2H-tantalum disulphide in P6$_{3}$/mmc, -1.5% uniaxial strain along [11-20]
functional: r2SCAN+D3(BJ)
lowest optical phonon at the zone centre (negative if imaginary): 25.22 cm⁻¹

Sb$_{2}$Al$_{2}$N$_{3}$P in P3m1
functional: rMS-RPBEl
volume: 16 Å³/atom

Si5Ge3 in P1
functional: GFN1-xTB (tight binding)
density of states within about 0.2 eV of the Fermi level: 0.107 states/eV per atom

ZrSiTe in P4/nmm
functional: r2SCAN+D3(BJ)
volume: 22 Å³/atom
measured: volume 21.66 Å³/atom (295 K, diffraction)

tetradymite-type Bi$_{2}$Te$_{2}$Se in R$\bar{3}$m, -1.5% uniaxial strain along [1-100]
functional: evGW@r2SCAN
calculated band gap: 0.7 eV
measured: unstrained Bi2Te2Se (R-3m): band gap 0.29 eV (maximum of Bi2Te3-Bi2Se3 solid solutions, near this composition)

Mg$_{2}$SrSb$_{2}$O$_{8}$ in R$\bar{3}$, on the lattice of SrMg2P2O8
functional: r²SCAN
mean distance to the nearest neighbour: 1.937 Å
mean distance from the Sb site to its 4 nearest neighbours: 1.848 Å

CuNiIr in I4mm, on the lattice of CoNiCu
functional: OFR2
density of states within about 0.2 eV of the Fermi level: 1.077 states/eV per atom
mean Fermi velocity: 3.018 10⁵ m/s

MgCa$_{4}$La in P4/mmm
functional: GGA-PBEsol
shear modulus (Hill average): 10.19 GPa
Young's modulus (Hill average): 26.38 GPa
elastic constant C11: 39.20 GPa
elastic constant C12: 6.59 GPa
elastic constant C13: 18.46 GPa
elastic constant C33: 27.30 GPa